At the PW91 level, tetragonal Bi2PbMg in P4/mmm shows a density of states within about 0.2 eV of the Fermi level of 0.496 states/eV per atom and a mean Fermi velocity of 9.424 10⁵ m/s.
Experiment gives AlFe2B2 (Cmmm) an ordered moment of 1.22 μB (for Fe, 5 K, SQUID saturation magnetization per Fe atom). According to DFT (PBEsol), AlFe2B2 MAB phase has a density of states within about 0.2 eV of the Fermi level of 0.431 states/eV per atom, a spin polarisation near the Fermi level of -7.50 % and a largest spin moment on one atom of 1.329 μB.
At the DFT (PBE) level, MnFeAs2O6 in Cm (-0.5% biaxial strain in the (001) plane) shows a density of states within about 0.2 eV of the Fermi level of 0.321 states/eV per atom, a spin polarisation near the Fermi level of -52.96 %, a largest spin moment on one atom of 3.841 μB, an energy relative to the unstrained cell of 0.123 meV/atom and a mean in-plane stress, positive in tension of -0.390 GPa.
At the SCAN level, monoclinic S in C2/m shows a density of states within about 0.2 eV of the Fermi level of 0.349 states/eV per atom and a mean Fermi velocity of 4.863 10⁵ m/s.
At the DFT-LDA level, orthorhombic VTa2Si6 in C222 (under biaxial strain of +1.5% in the (001) plane) shows a density of states within about 0.2 eV of the Fermi level of 0.396 states/eV per atom.
At the DFT-LDA level, cubic AgMg in Pm-3m (using the YAg cell parameters) shows a density of states within about 0.2 eV of the Fermi level of 0.323 states/eV per atom and a mean Fermi velocity of 12.83 10⁵ m/s.
At the SCAN level, AgTe in Fm-3m shows a density of states within about 0.2 eV of the Fermi level of 0.527 states/eV per atom and a mean Fermi velocity of 9.433 10⁵ m/s.
According to WC, hexagonal In2Ag in P6/mmm (remark: doubtful) has a density of states within about 0.2 eV of the Fermi level of 0.427 states/eV per atom.
According to PW91, trigonal AlInPSb in P3m1 has a density of states within about 0.2 eV of the Fermi level of 0.071 states/eV per atom.
In the lab, Co5La (P6/mmm) at ambient pressure shows an ordered moment of 1.6 μB (for Co, 293 K, time-of-flight neutron powder diffraction). At the r2SCAN meta-GGA level, CaCu5-type Co5La in P6/mmm (pressurized to 12 GPa) shows a density of states within about 0.2 eV of the Fermi level of 1.284 states/eV per atom, a spin polarisation near the Fermi level of -78.19 % and a largest spin moment on one atom of 1.732 μB.
According to r2SCAN meta-GGA, cubic perovskite CoLaO3 has a density of states within about 0.2 eV of the Fermi level of 0.830 states/eV per atom and a spin polarisation near the Fermi level of -80.29 %.
At the DFT (PBEsol) level, FeNiSbBr in P3m1 shows a density of states within about 0.2 eV of the Fermi level of 1.274 states/eV per atom, a mean Fermi velocity of 1.765 10⁵ m/s, a spin polarisation near the Fermi level of -65.26 % and a largest spin moment on one atom of 2.069 μB.
At the DFT-LDA level, Ta6AuAg in Pm-3 shows a density of states within about 0.2 eV of the Fermi level of 1.383 states/eV per atom.
According to rSCAN, Ru2Rh in Cmcm (-1% biaxial strain in the (100) plane) has a density of states within about 0.2 eV of the Fermi level of 0.809 states/eV per atom.
According to vdW-DF2, IrRhCu6 in P-6m2 has a density of states within about 0.2 eV of the Fermi level of 0.803 states/eV per atom.
At the DFT (PBE) level, TlFeO3 in R-3c (-3% biaxial strain in the (10-10) plane, other dimensions held) shows a density of states within about 0.2 eV of the Fermi level of 0.518 states/eV per atom, a spin polarisation near the Fermi level of -44.69 %, a largest spin moment on one atom of 2.447 μB and a mean in-plane stress, positive in tension of -10.49 GPa.
At the DFT-LDA level, rhombohedral PtRh in R-3m shows a density of states within about 0.2 eV of the Fermi level of 1.613 states/eV per atom and a mean Fermi velocity of 4.495 10⁵ m/s.
At the DFT (PBE) level, rock-salt InP in Fm-3m (on the lattice of InAs) shows a density of states within about 0.2 eV of the Fermi level of 0.653 states/eV per atom and a mean Fermi velocity of 6.556 10⁵ m/s.
At the DFT-LDA level, hexagonal V2ScN2Cl in P-6m2 shows a density of states within about 0.2 eV of the Fermi level of 0.747 states/eV per atom.
Experimentally, Ni (Fm-3m) has a shear modulus of 77 GPa (approximate), a Young's modulus of 200 GPa (fcc, 298 K) and a C11 of 244 GPa (fcc, single crystal). At the DFT-LDA level, Ni shows a density of states within about 0.2 eV of the Fermi level of 1.601 states/eV per atom, a mean Fermi velocity of 2.940 10⁵ m/s, a spin polarisation near the Fermi level of -78.53 %, a shear modulus (Hill average) of 114.7 GPa, a Young's modulus (Hill average) of 301.5 GPa and an elastic constant C11 of 353.5 GPa.
At the DFT (PBEsol) level, TaNbO4 in Cmmm shows a density of states within about 0.2 eV of the Fermi level of 0.483 states/eV per atom.
At the rSCAN level, TiN shows a density of states within about 0.2 eV of the Fermi level of 0.406 states/eV per atom and a mean Fermi velocity of 7.343 10⁵ m/s.
According to DFT (PBE), orthorhombic Ag2TaW in Imm2 has a density of states within about 0.2 eV of the Fermi level of 0.937 states/eV per atom and a mean Fermi velocity of 2.727 10⁵ m/s.
According to DFT (PBEsol), W5Mo2 in Fmmm has a density of states within about 0.2 eV of the Fermi level of 0.530 states/eV per atom.